First-principles data

ordered Al1.5Ga0.5S2Se [Cm]
functional: LAK
theoretical smallest direct gap: 3.324 eV

Ta2W3Mo2 [R-3m]
functional: DFT-r2SCAN
lattice constant a: 4.508 angstrom
lattice parameter c: 19.44 angstrom
mass per unit volume: 16.09 g/cm³
mean nearest-neighbour distance: 2.742 angstrom

RbCdAsBr3Cl3 [P1]
functional: DFT-r2SCAN
lowest optical-branch frequency at the BZ center (negative for an imaginary mode): 29.14 cm^-1
direction-averaged optical dielectric constant: 3.317
long-wavelength refractive index n_∞ averaged over polarisation directions: 1.821

NaCl-type GaAs
functional: DFT-r2SCAN
heat of formation: 0.0 eV/atom
experiment: GaAs (F-43m): formation enthalpy -71 kJ/mol (298 K)

TaLaSr2O6 [C2/m]
functional: r2SCAN+D3(BJ)
hole eff. mass (directional harmonic avg.): 3.153 m_e
highest zone-center phonon frequency of the computed cell: 785.9 cm^-1

CsNaCd2Sb2 [P-3m1]
functional: PBEsol+SOC
density of states N(E) averaged over approximately E_F ± 0.2 eV: 0.035 states/eV per atom

ordered Cd0.8Zn0.2S0.8Se0.2 [R3m]
functional: Stillinger-Weber (force field)
elastic stiffness c44: 37.01 GPa
Poisson's ratio (Voigt–Reuss–Hill average): 0.240
polycrystalline P-wave velocity: 4.894 km s⁻¹
polycrystalline transverse sound velocity: 2.862 km s⁻¹
Debye temperature from elastic constants: 325.7 K

Ba3SrTa2O9 [P-3m1]
functional: DFT-HSE06
theoretical energy band gap: 5.1 eV

β-Ge3N4
functional: optB88-vdW
theoretical energy band gap: 1.8 eV

Nb2TiC2 [R-3m]
functional: DFT-PBEsol
heat of formation: -0.7 eV/atom

In3TiN4 [Pm]
functional: DFT-HSE06
compression modulus: 135 GPa

ordered Mg0.4Zn0.6S [R3m]
functional: MACE-MPA-0 (machine-learned potential)
heat of formation: -1.0 eV/atom

beta-cristobalite SiO2 [I-42d], +0.8% biaxial strain in the (001) plane
functional: non-SCC DFTB (tight binding)
cell volume per atom: 14 Å³ per atom
experiment: unstrained SiO2 (P3221): volume 12.56 Å³/atom (diffraction)

Ge7C [Amm2], -1.6% biaxial strain in the (001) plane
functional: PET-MAD-S 1.6 (machine-learned potential)
lowest optical-branch frequency at the BZ center (negative for an imaginary mode): 62.52 cm^-1

ordered Sr0.5Ca1.5Rh3Zn [R3m]
functional: rev-vdW-DF2
density of states N(E) averaged over approximately E_F ± 0.4 eV: 0.874 states/eV per atom

MgSiPAs [I212121]
functional: BEEF-vdW
hole eff. mass (directional harmonic avg.): 0.305 m_e
arithmetic mean of the Voigt and Reuss shear moduli: 32.73 GPa
Hill-averaged Young's modulus: 84.08 GPa
Poisson's ratio (Voigt–Reuss–Hill average): 0.285
polycrystalline P-wave velocity: 6.115 km s⁻¹

Fe4Y3LaC4 [I4mm]
functional: DFT-r2SCAN
heat of formation: -0.1 eV/atom

Ga5PAs4 [I-4]
functional: GFN1-xTB (tight binding)
arithmetic mean of the Voigt and Reuss shear moduli: 30.32 GPa
Hill-averaged Young's modulus: 77.62 GPa
elastic stiffness c11: 93.48 GPa
elastic stiffness c12: 38.50 GPa
elastic stiffness c13: 44.44 GPa
elastic stiffness c33: 86.88 GPa

Ag2KPO3S [Cm]
functional: DFT (LDA)
remark: doubtful: it includes the strain energy of another functional's geometry
heat of formation: -1.4 eV/atom

AlBaSr2 [P4mm]
functional: SevenNet-0 (machine-learned potential)
arithmetic mean of the Voigt and Reuss shear moduli: 7.40 GPa
Hill-averaged Young's modulus: 19.37 GPa
elastic stiffness c11: 25.41 GPa
elastic stiffness c12: 11.17 GPa
elastic stiffness c13: 13.33 GPa
elastic stiffness c33: 24.66 GPa

Rb2CsI3 [P-3m1]
functional: DFT-HSE06
lowest optical-branch frequency at the BZ center (negative for an imaginary mode): 33.35 cm^-1

NbScSr2O6 [Fm-3m]
functional: DFT (LDA)
remark: doubtful: it includes the strain energy of another functional's geometry
heat of formation: -3.5 eV/atom

Pd8SiGe3 [I4mm]
functional: DFT-r2SCAN
mass per unit volume: 9.951 g/cm³
mean nearest-neighbour distance: 2.404 angstrom
lattice constant a: 5.362 angstrom
lattice parameter c: 12.74 angstrom
mean separation ⟨d⟩ between silicon and its 9 closest neighbors: 2.584 angstrom
mean separation ⟨d⟩ between germanium and its 9 closest neighbors: 2.620 angstrom

BaKSeBr [P4/mmm], with the lattice vectors of KBaSeCl
functional: DFT-HSE06
theoretical smallest direct gap: 3.186 eV

ordered Ba0.5Ca0.5Te [R-3m]
functional: DFT-r2SCAN
cell volume per atom: 38 Å³ per atom

TlBr2I [C2/m]
functional: rev-vdW-DF2
lowest optical-branch frequency at the BZ center (negative for an imaginary mode): 14.87 cm^-1

Zr3Mg [I4/mmm]
functional: DFT (LDA)
density of states N(E) averaged over approximately E_F ± 0.2 eV: 0.748 states/eV per atom
average Fermi velocity: 2.822 10⁵ m/s

MgRbH2F [P4/mmm], uniaxial strain ∥ [110]: +2.25%
functional: PET-OMAD-S (machine-learned potential)
cell volume per atom: 14 Å³ per atom

BiSb3S4Se2 [Cm]
functional: evGW0@r2SCAN
theoretical energy band gap: 0.7 eV

AlCo2Cr [Fm-3m], -1% (001) biaxial strain
functional: PBEsol+SOC
magnetic moment: 0.7 μB/atom
experiment: unstrained AlCo2Cr (Fm-3m): saturation moment per atom 0.388 μB (at 4.2 or 5 K)

Li2GeF6 [P-31m]
functional: SCAN
cell volume per atom: 10 Å³ per atom
experiment: Li2GeF6 (P321): volume 10.48 Å³/atom (diffraction)

BaNiF6 [R-3]
functional: PBEsol+U
lowest optical-branch frequency at the BZ center (negative for an imaginary mode): 67.02 cm^-1
direction-averaged optical dielectric constant: 3.031
long-wavelength refractive index n_∞ averaged over polarisation directions: 1.741